Compound	Symmetry	Case	Method	Remark	Result	measured
AlIn₃SbAs₃	R3m	-	HSE06	-	calculated direct gap Eg,dir 0.576 eV	-
ZrTiSn₂Te₈	-	2D sheet	LDA	-	calculated energy band gap 0.00 eV	-
CdS	P6₃mc	on the lattice of CdSe	PBE	without LO-TO splitting	highest Γ-point phonon frequency 232 cm-1	CdS (F-43m): highest zone-centre phonon 246 cm⁻¹ (film, 4.1 nm, 100 K, in situ resonant Raman)
Zn₂GeSiN₄	Pc	-	PBEsol	-	shortest Si–neighbor distance in the first coordination shell 1.753 Å; longest Si bond length in the first coordination shell 1.769 Å	-
CuO₂	Fd-3m	at 2 GPa	PBE	-	density of states N(E) averaged over approximately EF ± 0.4 eV 0.775 states/eV per atom; spin polarization near the Fermi level 62.21 %; largest single-site spin moment (m_max) 0.327 μB	-
Pb2GeSi	C2/m	on the lattice of Sn2GeSi	PBE	-	average distance from each atom to its closest neighbor 2.524 Å; average distance from the Pb site to its 4 nearest neighbors 2.836 Å	-
Ta₅Al₂C₃	R-3m	+1% biaxial strain in the (0001) plane	PBE	-	ε⊥ (normal to the (0001) plane) -0.763 %	-
Mg₂CeCu₉	P6₃/mmc	-2% biaxial strain in the (11-20) plane	LDA	-	density of states N(E) averaged over approximately EF ± 0.4 eV 0.844 states/eV per atom; E(ε) − E(0) 7.675 meV atom⁻¹; mean in-plane stress (negative in compression) -4.622 GPa	-